Compound & Space group & Case & Theory & Remark & Result & observed \\
\hline
AuCuF$_{6}$ & R-3 & (11-20) surface plane, film 10.6 angstroms in thickness & PET-MAD-S 1.6+D3(BJ) (machine-learned potential) & - & surface energy γ 0.63 J m-2 & - \\
Mg$_{5}$AgZn$_{2}$ & I4/mcm & $\mathrm{Cd_{Zn}}$ defect, 25% Cd doping & HSE06 & - & D(E) averaged from about 0.4 eV below to about 0.4 eV above E$_{F}$ 0.287 states/eV per atom & - \\
RhBiS & P2$_{1}$3 & - & GGA-PBEsol & - & median ħω of optical transitions 1.886 eV & - \\
cubic Laves phase NbCo$_{2}$ & - & $\mathrm{Pt_{Nb}}$ defect, 1 of 8 replaced & r²SCAN & - & unit cell dimension a 6.769 Å; doped-site bond distance d$_{avg}$, averaged over the 16 nearest neighbours 2.804 Å; relative variation of the volume per atom 4.299 % & - \\
ordered W$_{0.5}$Mo$_{0.5}$S$_{2}$ & Cm & sheet, 2-layer slab & r2SCAN+D3(BJ) & - & average nearest-neighbor distance 2.401 Å; separation of the outermost nuclei along the surface normal 9.308 Å; mean interlayer distance 6.191 Å & - \\
Pd$_{2}$Pt$_{5}$Au$_{3}$Ag & Cm & - & PET-OMat-S (machine-learned potential) & - & average volume per atom 16.3 Å³ per atom & - \\
Li$_{2}$RuBr$_{6}$ & R-3 & - & r2SCAN+rVV10 & doubtful: it includes the strain energy of another functional's geometry & enthalpy of formation -1.18 eV per atom & - \\
Mg$_{2}$Rh$_{5}$B$_{2}$Ge & P4/mbm & $\mathrm{Zn_{Mg}}$ defect, 12.5% Zn doping & r2SCAN+SOC & - & D(E) averaged from about 0.4 eV below to about 0.4 eV above E$_{F}$ 0.212 states/eV per atom & - \\
wolframite-type GaTaO$_{4}$ & - & $\mathrm{Pt_{Ga}}$ defect, 1 of 4 replaced & HSE06 & - & unit cell dimension a 4.604 Å; unit cell dimension b 5.657 Å; c 5.004 Å; doped-site bond distance d$_{avg}$, averaged over the 6 nearest neighbours 2.082 Å; relative variation of the volume per atom 2.521 % & - \\
HfFeGe & I4/mmm & - & SevenNet-0 (machine-learned potential) & - & single-crystal elastic constant C44 43.09 GPa; Poisson's ratio from the Hill-averaged bulk and shear moduli 0.372 & - \\
V$_{6}$AlFeN$_{2}$ & Amm2 & - & GGA-PBEsol & - & avg. distance from Al to its 8 NNs 2.602 Å & - \\
WAu9Sn2 & P1 & close pair & PET-OMAD-S (machine-learned potential) & - & pair binding energy (negative = bound) -1.308 eV & - \\
NdTiGe & P4/nmm & - & PET-OMat-S (machine-learned potential) & - & average volume per atom 22.7 Å³ per atom & volume = 22.06 Å³/atom (diffraction) \\
Cs$_{2}$InCrI$_{3}$Cl$_{3}$ & Fmm2 & - & PBEsol+U & doubtful: it includes the strain energy of another functional's geometry & excess enthalpy over a mechanical mixture of Fm-3m Cs$_{2}$InCrCl$_{6}$ and Fm-3m Cs$_{2}$InCrI$_{6}$ 21.00 meV per atom & - \\
AuTlBr$_{4}$ & C2/m & sheet, 4-layer slab & HSE06 & - & electron affinity (EA) 5.75 eV & - \\
RhCu8 & I4/mmm & Ag substituting for Cu (next to 10 Cu and 2 Rh), 1 in 24 & HSE06 & - & D(E) averaged from about 0.4 eV below to about 0.4 eV above E$_{F}$ 0.283 states/eV per atom & - \\